| formula | symmetry | theory | volume [A^3/atom] | experiment |
|---|---|---|---|---|
| Ba2PCl | R-3m | HSE06 | 35.7 | volume 35.15 Å³/atom (diffraction) |
| yttrium indate (YInO3) | P63/mmc, No. 194 | r2SCAN+rVV10 | 14.0 | YInO3 (P63cm): volume 13.86 Å³/atom (diffraction) |
| pekovite (SrSi2B2O8) | - | r2SCAN | 11.1 | volume 11.08 Å³/atom (diffraction) |
| Gd4SnSe3 | R-3m, No. 166 | HSE06 | 26.5 | - |